Calculated properties

Experimentally, LiNbO3 (R3c) has a volume of 10.62 Å³/atom (diffraction). PET-OMat-S+D3(BJ) (machine-learned potential) gives ferroelectric LN a V/N of 11 Å3/atom. PBEsol predicts that NbW (space group Cmme) has a V/N of 16 Å3/atom.